DFT results

With r2SCAN+D4, we obtain for Ba₅In₄Te₄S₇ in Imm2 a ΔHf of -1.57 eV/atom.

Calculations on CaMgSiO₄ olivine with revTPSS yield a ΔHf of -3.02 eV/atom. Experimentally, it has a formation enthalpy of -528.7 kcal/mol (monticellite, single crystal, 298 K).

With PBE0, we obtain for LuNi in Pnma a lattice parameter along the a axis of 6.941 angstrom, a lattice parameter b of 4.077 angstrom and a unit cell dimension c of 5.322 angstrom.

With r²SCAN, we obtain for PrAlO₃ in R3̄c a shear modulus (isotropic average) of 124 GPa, an E_iso of 310 GPa, a Poisson coefficient ν in the isotropic approximation of 0.249, an elastic constant C11 of 372 GPa, an elastic constant C12 of 138 GPa and an elastic constant C13 of 99.8 GPa.

With vdW-DF2, we obtain for Fe₂MnGa in Fm3̄m a ΔHf of 0.05 eV/atom.

With OFR2, we obtain for MnGeP2 in I-42d a calculated bandgap of 0.69 eV.

With LAK, we obtain for alpha-NaSbS₂ a ΔHf of -0.82 eV/atom.

Calculations on xenotime ErPO₄ with vdW-DF-cx yield a ΔHf of -3.16 eV/atom. Experiment gives it a formation enthalpy of -1985 kJ/mol (powder, 298 K, oxide-melt drop solution calorimetry).

With r2SCAN+D4, we obtain for half-Heusler HfCoSb an elastic constant C33 of 307 GPa, an elastic constant C44 of 81.9 GPa and an elastic constant C66 of 81.9 GPa.

With HSE06, we obtain for Ba₂GaSe₄ in P2₁/c a volume of 31.2 A^3/atom.

Calculations on Li₂SO₄·H₂O in P2₁ with LAK yield a volume of 10.1 A^3/atom. In the lab, it shows a volume of 10.33 Å³/atom (diffraction).

Calculations on orthorhombic K₂SO₄ with RPBE yield a shear modulus (isotropic average) of 9.46 GPa, an E_iso of 24.0 GPa, a Poisson coefficient ν in the isotropic approximation of 0.270, an elastic constant C11 of 32.1 GPa, an elastic constant C12 of 12.7 GPa and an elastic constant C13 of 8.7 GPa. In the lab, it shows a shear modulus of 17.4 GPa, a Young's modulus of 44.1 GPa and a Poisson's ratio of 0.27.

With r2SCAN+rVV10 with independent particles and HSE06's gap, where absorption reaches 1 per μm, we obtain for 1T-PtS₂ (lattice parameters and atomic positions from r2SCAN+rVV10) (remark: by direct transitions alone, 0.40 eV above the indirect gap) a calculated Eg^opt of 1.62 eV. When it is measured, the band gap is 0.95 eV.

With r²SCAN, we obtain for B1 MgS a total (electronic + ionic) dielectric constant of 14.5. Experimentally, MgS (Fm-3m) has a static permittivity of 11 (rock salt).

Calculations on Pd₃P₂S₈ in P3̄m1 with HSE06 yield a calculated min. direct gap of 2.85 eV.

With vdW-DF-cx, we obtain for β-Ga₂Se₃ in Cc a lattice parameter along the a axis of 6.670 angstrom, a lattice parameter b of 11.661 angstrom, a unit cell dimension c of 6.657 angstrom and a β of 108.75 degrees. In experiments on it, a = 6.661, b = 11.652, c = 6.649 Å (X-ray powder diffraction, on the paper's own axes).